crystal, space group, case, functional, remark, result, lab value
pyrochlore Cd2Ta2O7, -, Cl substituting for O, a hydrogen-like model (on r²SCAN's band mass), a hydrogen-like estimate, "defect's donor level by HSE06, below the conduction-band bottom 0.00 eV; defect's deepest level by HSE06, from the nearer band edge 0.00 eV", -
monoclinic CaAl2O4, #4, -, DFT (r2SCAN), -, electronic permittivity by r2SCAN 2.77, -
(103) tetragonal SrRhAl4Si2 surface, #123, -, DFT (r2SCAN), -, surface energy 1.10 J/m2, -
tetragonal CuZn2AlTe4, #121, Bi substituting for Te, "r²SCAN, against HSE06's band edges", -, "defect's acceptor level, above the valence-band top 0.68 eV; defect's deepest level, from the nearer band edge 0.68 eV", -
CaNb2Ir2, I4/mmm, (001) surface, r²SCAN+rVV10, -, surface energy 1.71 J/m2, -
Ag2CuSbTe4, I-42m, interstitial Cl, r²SCAN+rVV10, -, volume that one added Cl atom takes up 16.7 Å³; change of the cell's net moment with one Cl atom added 0.00 μB, -
NdGaO3, Pnma, -, DFT (r2SCAN), -, electronic permittivity by r2SCAN 4.46, "electronic permittivity = 4.22 (along b, polarized infrared reflectance)"
monoclinic ordered Mg0.25Zn0.75O, #8, -, DFT (r2SCAN), -, formation energy -1.93 eV/atom, -